Task: estimate the GW (G0W0@r²SCAN) result for cubic ordered Ga₀.₂₅Al₀.₇₅N [No. 215].
Answer: computed minimum direct band gap 4.922 eV
In the lab, Ga0.25Al0.75N (alloy, wurtzite, P63mc) shows a band gap of 5.25 eV (film, 300 K, deep-UV photoluminescence).

Task: estimate the HSE06 result for cubic NbCoPb [No. 216] (using the NbIrPb cell parameters) (remark: doubtful: the gap is so narrow that the bands may be crossed or inverted).
Answer: computed minimum direct band gap 1.054 eV

Task: estimate the HSE06 result for trigonal HgSiAsH [No. 156].
Answer: computed minimum direct band gap 2.406 eV

Q: What does HSE06 give for tetragonal ordered Ga₀.₄Al₀.₆P [No. 119]?
A: The computed minimum direct band gap is 2.389 eV.

Task: estimate the mBJ result for Pb2Zn2Se3Te [Pm].
Answer: computed minimum direct band gap 1.847 eV

Task: estimate the r²SCAN+D3(BJ) result for rhombohedral YInSe₃ [No. 160].
Answer: computed minimum direct band gap 1.077 eV

Q: What does HISS give for orthorhombic KLi₂F₃ [No. 71]?
A: The computed minimum direct band gap is 10.67 eV.

Q: What does evGW0@r²SCAN give for tetragonal thallium indium ditelluride (TlInTe₂) [No. 119]?
A: The computed minimum direct band gap is 1.530 eV.